C₄H₁₃Cl₂N₅O₂ in C2/c was studied in r2SCAN+rVV10, where its volume per atom equals 9.6 Å³/atom. In the lab, C4H13Cl2N5O2 (C2/c) shows a volume of 10.19 Å³/atom (298 K, diffraction).
Within DFT-r2SCAN, Co₉Hf₂La in R3̄m is found to have a volume per atom of 14.0 Å³/atom.
Within r2SCAN+U, I₆In₂KNp in R3 is found to have a volume per atom of 48.2 Å³/atom.
Within DFT-r2SCAN, FeRu₂Ti₃ in P4/mmm is found to have a volume per atom of 14.0 Å³/atom.
As₂CaLi₄P₂Yb₂ in Immm was studied in DFT-r2SCAN, where its volume per atom equals 18.1 Å³/atom.
F₁₂Fr₂NaRh₃ in R3̄m was studied in DFT-r2SCAN, where its volume per atom equals 16.7 Å³/atom.
Within r2SCAN+rVV10, C₃₀H₄₈O in P1 is found to have a volume per atom of 7.4 Å³/atom.
Within r2SCAN+rVV10, RbDyGeBr6 in P312 is found to have a volume per atom of 36.3 Å³/atom.
Within DFT-r2SCAN, Ta2Nb3Al in Cmmm is found to have a volume per atom of 17.7 Å³/atom.
Within DFT-r2SCAN, Sc4Pd2Cu in R-3m is found to have a volume per atom of 19.5 Å³/atom.
Within DFT-r2SCAN, B₂CaLaNi₈ in P6/mmm is found to have a volume per atom of 12.4 Å³/atom.
BCrMn in C2/c was studied in DFT-r2SCAN, where its volume per atom equals 9.4 Å³/atom.
C₂₀H₃₀MnN₁₆O₄S₂ in P1̄ was studied in r2SCAN+rVV10, where its volume per atom equals 10.0 Å³/atom.
Within DFT-r2SCAN, Rh5Zn2GeB2 in P4/mbm is found to have a volume per atom of 12.3 Å³/atom.
Within r2SCAN+rVV10, AtAu₄Cl₃ in Cmm2 is found to have a volume per atom of 26.5 Å³/atom.
AuGa₁₂Zn₆ in R3̄ was studied in DFT-r2SCAN, where its volume per atom equals 17.7 Å³/atom.